DFT results

LAK predicts that rutile hafnium oxide has a calculated smallest direct gap of 4.574 eV. In experiments on HfO2 (monoclinic, P21/c), the smallest direct gap is 5.61 eV (powder, 300 K, diffuse reflectance).